Crystal & Symmetry & measured & Theory & Remark & Result \\
\hline
C49 Ge$_2$Hf & - & - & linear response in r²SCAN & - & electron-phonon coupling strength 0.34 \\
γ-BaAlF5 & P21 & - & DD-RSH-CAM with spin-orbit coupling & - & computed electronic band gap 13.91 eV \\
Ag$_3$BO$_3$ & No. 167 & volume = 13.59 Å³/atom (diffraction) & DFT-r2SCAN & - & volume 13.6 Å³ per atom \\
Sc$_4$Se$_3$Si & No. 139 & - & phonons alone in r²SCAN, at 300 K & - & electron mean free path λ at room temperature (r2SCAN, with any SOC correction) 7.6 nm; intrinsic (phonon-limited) resistivity ρ at room temperature 23.32 micro-ohm cm \\
IrNa$_2$Sr$_6$ & No. 225 & - & DFT-r2SCAN & the magnetic order is undecided & largest local moment 0.02 μB; volume magnetization μ$_{0M}$ 0.01 T; absolute DOS spin polarization at E$_F$ 6 % \\
Bi$_2$Ge$_3$In$_2$ & No. 58 & - & r²SCAN+rVV10 & - & net magnetic moment μ 0.00 μ_B/atom \\
Ge$_2$In$_2$O$_7$ & No. 12 & - & DFT-HSE06 & - & net magnetic moment μ 0.00 μ_B/atom \\
BeS$_4$Zn$_3$ & No. 160 & - & HSE06+D3 & - & volume 17.9 Å³ per atom \\
K$_2$O$_5$Zr$_2$ & No. 52 & - & r²SCAN+rVV10 & - & computed electronic band gap 4.53 eV \\
pyrophanite (MnTiO3) & R-3 & - & r²SCAN+U with independent particles and r²SCAN+U's gap, at 589 nm & - & birefringence Δn at 589 nm for a photon energy below the direct gap 0.139; refractive index at 589 nm (for photon energies below the direct gap) 2.60 \\
GaPSZn & No. 160 & - & HSE06+D3 & - & electronic contribution to the dielectric constant 6.83; wavenumber of the lowest optical phonon at the Γ point 76 cm⁻¹; ω$_{max}$(Γ) with LO–TO splitting 422 cm⁻¹ \\
B$_2$N$_3$Nd$_3$ & No. 65 & - & DFT-r2SCAN & - & volume 14.3 Å³ per atom \\